{"formula": "Ba5Nb2O10", "sg": "Cmc21", "xc": "HSE06", "computed bandgap energy [eV]": 4.17}
{"formula": "Zn9S8", "sg": "Imm2", "xc": "r2SCAN", "computed bandgap energy [eV]": 1.15}
{"formula": "V2O5", "sg": "Pnma", "xc": "HSE06", "computed bandgap energy [eV]": 3.56, "measured": "V2O5 (Pmmn): optical gap = 2.31 eV (powder, diffuse reflectance)"}
{"formula": "Ca2Bi2O7", "sg": "C2/c", "xc": "G0W0 with spin-orbit coupling", "computed bandgap energy [eV]": 2.08}
{"formula": "O₃₁Si₁₆", "sg": "P312", "xc": "r2SCAN+rVV10", "computed bandgap energy [eV]": 5.45}
{"formula": "NaNi₂Sr₂Zn", "sg": "P3̄m1", "xc": "r2SCAN+rVV10", "computed bandgap energy [eV]": 0.00}
{"formula": "FeLiO₄V", "sg": "Imma", "xc": "r2SCAN+U", "computed bandgap energy [eV]": 1.31}
{"formula": "BO₄V", "sg": "I4̄", "xc": "HSE06", "computed bandgap energy [eV]": 4.54}
{"formula": "Mo₃₂O₄₇", "sg": "C2", "xc": "r2SCAN+U", "computed bandgap energy [eV]": 2.31}
{"formula": "chalcopyrite silver aluminium telluride", "xc": "DD-r2SCANH with spin-orbit coupling", "computed bandgap energy [eV]": 2.19, "measured": "band gap = 2.27 eV (chalcopyrite, direct)"}
{"formula": "Cd₂HgTe₃", "sg": "Cc", "xc": "r2SCAN+rVV10", "computed bandgap energy [eV]": 0.59}
{"formula": "FN₃Pa₂", "sg": "P4₂/mcm", "case": "start: r²SCAN", "xc": "GW (G0W0 from r2SCAN)", "computed bandgap energy [eV]": 2.80}